Simulation summary

Crystal  Space group  Case  expt.  Theory  Remark  Result
rock-salt SnTe  Fm-3m  S substituting for Te, 1 in 16  -  r²SCAN  doubtful: the cells may differ in a second way, such as a distortion that only some of them made, so their differences needn't come from the stated change  substitution energy -0.24 eV
B4MnTa  P6/mmm, #191  Cu_Mn, 1 out of 8  -  r²SCAN  doubtful: it includes the strain energy of another functional's geometry  substitution energy 2.38 eV
Cd3S2Se(010) surface  Cc, #9  3.6 Å thin film  -  BLYP+D3  -  ionization energy 5.41 eV
orthorhombic copper germanate  -  Sb_Cu, 1 out of 8  -  r2SCAN+D3(BJ)  not the ground state; doubtful  substitution energy 0.19 eV
Ti5V7(10-10) surface  P-3m1, #164  4.3 Å thin film  -  r²SCAN  -  mean distance to the nearest neighbour 2.491 Å; distance between the film's outermost nuclei 2.711 Å; shortest distance between two atoms 2.367 Å
potassium tantalate (KTaO3)  R-3, #148  (11-20)-oriented surface, 8.1 Å thin film  bulk KTaO3 (Pm-3m): smallest direct gap 4.35 eV (single crystal, spectroscopic ellipsometry)  HISS  -  theoretical smallest direct gap 6.635 eV
As3Fe2Ti4  Amm2, #38  -  -  SOGGA  -  net moment 0.30 μB/atom
BiCa2MgSb(010) surface  Cmc2_1, #36  8.7 Å thin film  -  N12-SX  -  theoretical band gap 0.90 eV
Zr3SnTe8  P63mc  neutral Zr vacancy, 24-atom cell, from the pure elements  -  DFT-LDA  doubtful: it includes the strain energy of another functional's geometry  defect formation energy 3.42 eV
NiPt5(010) surface  Cmmm, #65  17.4 Å thin film  -  optB86b-vdW  -  work function 5.81 eV
Sc3SbSe2  C2/c  (010) surface, 5.9 Å film  -  GGA-PBEsol  -  surface energy 0.97 J/m2
keatite (silica)  -  Zn_Si (site 1 of 2), 1 out of 12  -  SCAN  -  net spin moment of the cell 2 μB; largest spin moment on one atom 0.408 μB
AlSiCN  P3m1  (11-20) surface, 7.7 Å film  -  WC  -  ionization energy 5.20 eV
F6FeTl  R-3, #148  -  -  HSE  -  theoretical widest gap near the Fermi level 4.145 eV; theoretical gap between filled and empty levels 4.145 eV; largest spin moment on one atom 4.357 μB
InAl2N2P  Cm  O substituting for N (site 3 of 4), 1 in 12  -  r²SCAN  -  substitution energy -1.27 eV
RhRuSi2Sr(100) surface  I-4m2, #119  6.2 Å thin film  -  MGGAC  -  work function 3.88 eV